Computed values

compound, space group, system, functional, remark, result, lab value
BiKS2, #164, -, PET-MAD-S 1.6+D3(BJ) (machine-learned potential), -, enthalpy of formation -1.01 eV per atom, -
VAlNaO4, #82, -, OFR2, doubtful: it includes the strain energy of another functional's geometry, enthalpy of formation -2.47 eV per atom, -
AuNi3Fe2, #123, -, r²SCAN, doubtful: it relaxed to a cell whose proportions differ from the given one's by over 8%, v_t (polycrystal) 1.878 km s⁻¹; Θ_D (elastic) 274.0 K, -
WMo2STe3Se2, Cm, "+3% biaxial strain in the (001) plane, other dimensions held", r2SCAN+rVV10, -, "theoretical direct gap E_g,dir 1.123 eV", -
Rb2CrH5, P4/mmm, -, HISS, not the ground state, mean atomic volume 17.9 Å³ per atom, -
tetragonal NbYO4, -, -, SevenNet-0 (machine-learned potential), -, enthalpy of formation -3.13 eV per atom, -
AlB2-type TiB2, -, -, r²SCAN, -, lattice constant a 3.025 Å; cell length c 3.223 Å; volumetric mass density 4.519 g/cm³; average nearest-neighbor distance ⟨d_NN⟩ 1.956 Å; average distance from Ti to its 12 nearest neighbors 2.376 Å, "a = 3.03, c = 3.21 Å (AlB2 type), density 4.48 g/cm³ (bulk ceramic)"
KBrF, I4/mmm, -, HSE, -, mean atomic volume 24.7 Å³ per atom, -
ZrMnCoGe, F-43m, -3% biaxial strain in the (001) plane, HSE, -, mean atomic volume 12.9 Å³ per atom, -
InPdTiMg, #216, -, GGA-PBEsol, -, mean atomic volume 17.3 Å³ per atom, -
wurtzite-derived Mg2SbN3, #36, -, r²SCAN, -, Voigt–Reuss–Hill shear modulus 65.07 GPa; aggregate Young's modulus Y (VRH) 166.8 GPa; Poisson's ratio (Voigt–Reuss–Hill average) 0.282; polycrystalline longitudinal sound velocity 7.010 km s⁻¹; v_t (polycrystal) 3.864 km s⁻¹, -
Ag5Ba2AsSe5S, #8, -, GGA-PBEsol, -, lowest zone-centre optic mode frequency (negative when imaginary) -129.0 cm-1, -
ZnHg2Cd2Te5, #160, -, GW (G₀W₀@r2SCAN), -, "theoretical direct gap E_g,dir 0.694 eV", -
Hf2MgO5, #63, -, HSE, -, theoretical VBM–CBM gap 6.45 eV, -
Ga2V2Y, #139, -, HISS, -, "near-Fermi-level density of states (DOS, window half-width ≈ 0.2 eV) 0.669 states/eV per atom", -
In2YLaO6, #31, -, r²SCAN, -, average distance from Y to its 8 nearest neighbors 2.520 Å, -
ZnBa2H6, #164, -, TM, -, direction-averaged hole mass m_h (harmonic mean) 0.582 m_e, -
GaInBP3, #186, -2% biaxial strain in the (0001) plane, r²SCAN, without LO-TO splitting, highest optical phonon frequency at Γ 705 cm-1, -
Nb2Mg2O7, #12, -, GGA-PBEsol, -, v_t (polycrystal) 2.931 km s⁻¹; Θ_D (elastic) 413.3 K, -
InNaS2, #166, -, PET-OMat-S (machine-learned potential), -, "lattice thermal conductivity (κ_xx + κ_yy + κ_zz)/3 at 300 K 2.060 W/(m K); κ_lat ⊥ c at 300 K 2.426 W/(m K); κ_L along the c axis at 300 K 1.326 W/(m K); isotopically pure lattice thermal conductivity κ_pure at 300 K, averaged over x, y and z 2.062 W/(m K)", -
Ga2In4P3As3, #156, -, PET-OMat-S (machine-learned potential), -, lowest zone-centre optic mode frequency (negative when imaginary) 31.50 cm-1, -
CoRh2Pt, I-4m2, on the lattice of RuRh2Pt, TPSS, -, theoretical VBM–CBM gap 0.00 eV, -
HfZrPdZn, P4mm, -, PET-OMat-S (machine-learned potential), -, incompressibility 114 GPa, -
Ti2SiN, #194, -, GGA-PBEsol, -, enthalpy of formation -1.37 eV per atom, -
α-cristobalite SiO2, #92, -, PET-OMat-S (machine-learned potential), -, mean atomic volume 15.3 Å³ per atom, "volume 14.11 Å³/atom (10 K, diffraction)"
InZnScLu, #139, -3% biaxial strain in the (110) plane, PET-MAD-S 1.6 (machine-learned potential), without LO-TO splitting, highest optical phonon frequency at Γ 205 cm-1, -
Cd3ZnSe2Te2, Amm2, -, HSE, -, theoretical VBM–CBM gap 1.35 eV, -
Al2GaAs3, #157, -, GFN1-xTB (tight binding), -, Voigt–Reuss–Hill shear modulus 29.13 GPa; aggregate Young's modulus Y (VRH) 75.82 GPa; single-crystal elastic constant C11 105.8 GPa; single-crystal elastic constant C12 48.43 GPa; single-crystal elastic constant C13 33.78 GPa; single-crystal elastic constant C33 128.6 GPa, -
Al5P2AsSb2, R3m, -, GGA-PBEsol, -, enthalpy of formation -0.30 eV per atom, -
PtNi5, Cmmm, -, HSE, -, "near-Fermi-level density of states (DOS, window half-width ≈ 0.2 eV) 0.286 states/eV per atom; spin polarisation of the electronic states near the Fermi level -25.58 %; maximum local spin moment 1.000 Bohr magnetons", -
Ti5Rh4Cu, #123, -, GGA-PBEsol, -, lowest zone-centre optic mode frequency (negative when imaginary) 58.28 cm-1, -
ordered CrSn0.5Ge1.5, #38, -, GGA-PBEsol, doubtful: it relaxed to a cell whose proportions differ from the given one's by over 8%, polycrystalline longitudinal sound velocity 5.697 km s⁻¹; v_t (polycrystal) 3.392 km s⁻¹; Θ_D (elastic) 455.9 K, -